DFT results

PbTiO3 (space group R3m) by r2SCAN -> V/N 13 Å3/atom [measured: PbTiO3 (P4mm): volume = 12.68 Å³/atom (298 K, diffraction)]
h-boron nitride (space group P63/mmc), -1.6% uniaxial strain parallel to [0001] by LDA -> V/N 9 Å3/atom [measured: unstrained BN (P63/mmc): volume = 9.04 Å³/atom (diffraction)]
nitratine (sodium nitrate) (space group R-3c), pressure: 1.5 GPa by LDA -> V/N 11 Å3/atom [measured: NaNO3 (R-3c) at ambient pressure: volume = 12.48 Å³/atom (293 K, diffraction)]
monoclinic Mg3Bi2S2Cl8 (space group C2/m) by PBE+D3(BJ) -> V/N 24 Å3/atom
orthorhombic HfTi3Si2Ge2 (space group Pmm2) by PET-OMAD-S (machine-learned potential) -> V/N 16 Å3/atom
α-germanium monotelluride (space group R3m), pressure: 3 GPa by r2SCAN -> V/N 26 Å3/atom [measured: GeTe (Fm-3m) at ambient pressure: volume = 27.27 Å³/atom (diffraction)]
tetragonal CuCo3PtNi3 (space group P-4m2) by vdW-DF-cx -> V/N 11 Å3/atom
cubic SrSe (strontium selenide) (space group Fm-3m) by LDA -> V/N 29 Å3/atom [measured: volume = 30.23 Å³/atom (diffraction)]
orthorhombic InAl2P3 (space group Imm2) by PBE -> V/N 23 Å3/atom
MnCr2O4 (space group C2/m) by PBEsol -> V/N 10 Å3/atom [measured: MnCr2O4 (Fd-3m): volume = 10.72 Å³/atom (diffraction)]
orthorhombic Cu2CoSnSe4 (copper cobalt tin selenide) (space group Fmm2), pressure: 4.5 GPa by PET-OMat-S (machine-learned potential) -> V/N 22 Å3/atom [measured: Cu2CoSnSe4 (I-42m) at ambient pressure: volume = 22.72 Å³/atom (diffraction)]
SbAlO3 (space group R3m) by LDA -> V/N 11 Å3/atom
tetragonal Ba2TiZrO6 (space group P4/mmm), -1% uniaxial strain parallel to [100] by rigid-ion Morse (force field) -> V/N 14 Å3/atom
tetragonal Ba3SnHf2O9 (space group P4/mmm) by r2SCAN -> V/N 14 Å3/atom
Sn2SSe (space group Pmn21), at 1.5 GPa by optB88-vdW -> V/N 27 Å3/atom
orthorhombic SrBaZr2O6 (space group Pmm2) by rigid-ion Morse (force field) (remark: doubtful) -> V/N 15 Å3/atom
HfSnPtSe6 (space group P3m1), -1% uniaxial strain along [1-100] by LDA -> V/N 23 Å3/atom
trigonal Ge7Si (space group P3m1) by r2SCAN -> V/N 22 Å3/atom
tetragonal Co2TlS2 (space group I4/mmm) by PET-OMat-S (machine-learned potential) -> V/N 18 Å3/atom [measured: volume = 18.13 Å³/atom (diffraction)]
LN-type zinc metastannate by PBE -> V/N 12 Å3/atom
orthorhombic BaCaNI (space group Pmm2), pressure: 2 GPa by PBEsol -> V/N 31 Å3/atom
monoclinic PdCrO2 (space group C2/m) by r2SCAN -> V/N 11 Å3/atom
K2Bi2Ni2O7 (space group P-3m1) by PBE+U -> V/N 19 Å3/atom
omega-hafnium by CHGNet 0.3.0 (machine-learned potential) -> V/N 22 Å3/atom [measured: Hf (P63/mmc): volume = 22.35 Å³/atom (diffraction)]
monoclinic CdZn3Se2Te2 (space group Pm), pressure: 1 GPa by r2SCAN+D4 -> V/N 26 Å3/atom
monoclinic Li7Mn4RhO12 (space group C2) by MACE-MPA-0 (machine-learned potential) -> V/N 9 Å3/atom
Ba2TiSnO6 (space group P4/mmm) by PBEsol -> V/N 13 Å3/atom
tetragonal Pb2HfTiO6 (space group P4mm), -1.5% (100) biaxial strain by PBEsol+U -> V/N 13 Å3/atom
tetragonal Cd3STe2 (space group I-4m2), +1% (100) biaxial strain by PET-OMAD-S (machine-learned potential) -> V/N 31 Å3/atom
orthorhombic SnC7 (space group Pmm2), pressure: 2 GPa by PET-MAD-S 1.6 (machine-learned potential) -> V/N 8 Å3/atom
hexagonal K2Hg2BiSb (space group P-6m2) by PBE+D3 (remark: doubtful: it relaxed to a cell whose proportions differ from the given one's by over 8%) -> V/N 34 Å3/atom
cubic NiMn2Se4 (space group Fd-3m), -1.5% uniaxial strain parallel to [001] by SevenNet-0 (machine-learned potential) -> V/N 18 Å3/atom